{"compound": "I6 Mg2 Mn1", "space_group": "C2/m", "system": "on the lattice of Mg2CaI6", "method": "HSE", "computed band gap [eV]": 3.7}
{"compound": "Al4 Pb1 S1 Sb4", "space_group": "R3m", "system": "on the lattice of CdAl4Sb4S", "method": "WC", "computed band gap [eV]": 0.6}
{"compound": "TlO3Cl", "space_group": "R3m", "method": "HSE", "computed band gap [eV]": 5.7}
{"compound": "ordered Ba0.5Sr0.5BrI", "space_group": "Imma", "method": "HSE", "computed band gap [eV]": 4.7}
{"compound": "Ga1 S1", "space_group": "R-3m", "method": "r2SCAN0", "computed band gap [eV]": 3.4, "measured": "Ga1 S1 (3-layer polytype, R-3m): band gap 2.55 eV (film, room-temperature photoluminescence)"}
{"compound": "ilmenite-type MnNiO3", "space_group": "R-3", "system": "-2% biaxial strain in the (0001) plane", "method": "optB88-vdW+U", "computed band gap [eV]": 2.4, "measured": "MnNiO3 (rhombohedral, R-3): band gap 2.2 eV (nanostructure, UV-visible absorption)"}
{"compound": "Ce3 Fe1 N1", "space_group": "Pm-3m", "method": "GGA-PBEsol", "remark": "not the ground state", "computed band gap [eV]": 0.0}
{"compound": "As1 Mg4 P2 Rb1", "space_group": "P4/mmm", "system": "+1.2% uniaxial strain along [100]", "method": "MN15-L", "computed band gap [eV]": 1.5}
{"compound": "BaTlSe6I", "space_group": "P-6m2", "method": "HISS+SOC", "computed band gap [eV]": 0.0}
{"compound": "NSe", "space_group": "C2/c", "method": "HSE12s", "computed band gap [eV]": 2.8}
{"compound": "Hf2AgIn", "space_group": "P4/mmm", "method": "WC", "computed band gap [eV]": 0.0}
{"compound": "Al5 N2 P2 Sb1", "space_group": "R3m", "method": "rMGGAC", "computed band gap [eV]": 0.0}
{"compound": "ordered BaSn0.5Ge0.5O3", "space_group": "P2_1", "method": "evGW0@PBEsol", "computed band gap [eV]": 4.9}
{"compound": "As1 Ca4 Cl1 S1 Se1", "space_group": "I-4m2", "system": "-1% uniaxial strain along [100]", "method": "LDA", "computed band gap [eV]": 1.3}
{"compound": "Hf2 N1 Ta1 Ti1", "space_group": "P4/mmm", "method": "HSE", "computed band gap [eV]": 0.0}
{"compound": "Nb1 W3", "space_group": "Immm", "system": "at 2 GPa", "method": "r2SCAN+SOC", "computed band gap [eV]": 0.0}
{"compound": "ordered PtCd0.5Zn0.5", "space_group": "Pmmm", "method": "MS0", "computed band gap [eV]": 0.0}
{"compound": "Li5 O4 Tl1", "space_group": "P2/m", "method": "GW (G0W0 from r2SCAN)", "computed band gap [eV]": 3.8}
{"compound": "ordered Mg0.4Cd0.4Zn0.2Te", "space_group": "R3m", "method": "HSE", "computed band gap [eV]": 2.0}
{"compound": "ordered NaBa0.5Sr0.5As", "space_group": "P-4m2", "method": "HISS", "computed band gap [eV]": 1.8}
{"compound": "Ba1 O9 Sr2 Y4", "space_group": "R3", "method": "r²SCAN", "computed band gap [eV]": 4.2}
{"compound": "Cd1 Pb4 Se2 Te3", "space_group": "C2/m", "method": "HSE", "computed band gap [eV]": 0.6}
{"compound": "H2 K1 N1", "space_group": "P2_1/m", "method": "evGW0@r2SCAN", "computed band gap [eV]": 5.3}
{"compound": "NiSi", "space_group": "C2/m", "method": "GGA-PBEsol", "computed band gap [eV]": 0.0, "measured": "NiSi (Pnma): band gap 0 eV (metallic, no gap)"}
{"compound": "Cl4 S1 W1", "space_group": "P-1", "method": "DD-r2SCANH", "computed band gap [eV]": 3.7}
{"compound": "BaAg2Br8", "space_group": "I422", "method": "HSE", "computed band gap [eV]": 0.0}
{"compound": "Y4In3GaSe2", "space_group": "Pm", "method": "HSE", "computed band gap [eV]": 0.0}
{"compound": "Be2Ge2BiSb3", "space_group": "C2", "system": "on the lattice of Be2Si2BiSb3", "method": "rev-vdW-DF2", "computed band gap [eV]": 0.0}
{"compound": "γ-GaSe", "method": "SCAN+rVV10", "computed band gap [eV]": 1.2, "measured": "band gap 2.0 eV"}
{"compound": "Ca1 Mg1 S2", "space_group": "Cmcm", "method": "HSE", "computed band gap [eV]": 4.0}
{"compound": "BaZnTe2O7", "space_group": "Ama2", "system": "-3% biaxial strain in the (001) plane", "method": "AK13", "computed band gap [eV]": 2.7}
{"compound": "Ta2Zr3VN6", "space_group": "P-6m2", "method": "r²SCAN", "computed band gap [eV]": 0.0}